Computed values

G0W0 from r²SCAN (with r²SCAN's spin-orbit coupling added) predicts that YAuSe₂ (space group No. 166) has a calculated lowest direct G₀W₀ quasiparticle gap including SOC of 3.46 eV and a calculated energy difference between the lowest direct and fundamental quasiparticle gaps (G₀W₀ including spin–orbit coupling) of 0.88 eV.
r²SCAN+rVV10, for one domain at 0 K predicts that LiZnP (space group No. 186) has a magnitude of d33 along [001] of 3.4 pC/N.
r²SCAN+rVV10 gives perovskite BaHfS₃ a ΔHf of -2.16 eV per atom.
HSE06 predicts that NaVO3 (space group R-3) has a calculated energy band gap of 4.09 eV. Experimentally, NaVO3 (C2/c) has a band gap of 3.1 eV (powder, 295 K, diffuse reflectance).